Calculated properties

Calculations on Al (aluminium) [R-3m, No. 166] with HSE06 yield a theoretical band gap of 0.00 eV. When Al (phase not stated) is measured, the band gap is 0 eV (a metal, no gap). With PBEsol, we obtain for hcp copper a volume of 11.4 Å³ per atom. When Cu (Fm-3m) is measured, the volume is 11.81 Å³/atom (diffraction). With rev-vdW-DF2, we obtain for Al2SeSCl2 [Pm] a bulk modulus of 26 GPa. With r2SCAN+D3(BJ), we obtain for Ti2ZrSe4Te2 [P-3m1] (on the lattice of Hf2ZrSe4Te2) a mean distance to the nearest neighbour of 2.671 Å and a mean distance from the Ti site to its 6 nearest neighbours of 2.699 Å. With B3PW91, we obtain for Cd2 S1 Se3 Zn2 [P-421m, No. 113] a theoretical band gap of 2.23 eV. With HSE12s+SOC, we obtain for Se4 Sn1 Ti1 [C2, No. 5] a theoretical band gap of 0.00 eV. With GW (G0W0 from r2SCAN), we obtain for Ag1 La1 Pb1 S2 Se1 [Cmcm, No. 63] a theoretical band gap of 2.10 eV. Calculations on As1 Cs1 Na2 [Pmmn, No. 59] with r2SCAN yield a volume of 33.9 Å³ per atom. Calculations on Cu1 Ga1 Pt1 Zn1 [F-43m, No. 216] with HSE06 (remark: without LO-TO splitting) yield a highest zone-center phonon of 175 cm⁻¹. Calculations on C6H2Br2N2O [P212121, No. 19] with DD-r2SCANH yield a theoretical smallest direct gap of 4.062 eV. With LC-ωPBE, we obtain for InTaO4 (indium orthotantalate) [C2, No. 5] (remark: doubtful: the run may have ended in a false, metastable or unconverged electronic or spin state) a theoretical band gap of 10.11 eV. With LDA, we obtain for Re2 S2 Se4 W1 [P3m1, No. 156] a theoretical band gap of 0.00 eV. With rev-vdW-DF2, we obtain for O (oxygen) [P42/mnm, No. 136] a theoretical band gap of 0.94 eV. Calculations on Al1 Cs1 Hg1 P2 [C2/m, No. 12] with r2SCAN (remark: doubtful) yield a hole mass (harmonic mean over directions) of 0.468 m_e. Calculations on Ge1 O6 Sn1 Zn2 [R3, No. 146] with SevenNet-l3i5 (machine-learned potential) yield a shear modulus (Hill average) of 79.12 GPa, a Young's modulus (Hill average) of 206.8 GPa, an elastic constant C11 of 315.8 GPa, an elastic constant C12 of 146.1 GPa, an elastic constant C13 of 110.6 GPa and an elastic constant C33 of 258.2 GPa. Calculations on Fe1 Hf1 Mn1 Rh1 [P4222, No. 93] with r2SCAN (remark: doubtful: it includes the strain energy of another functional's geometry) yield an energy relative to the F-43m order of 34.61 meV/atom.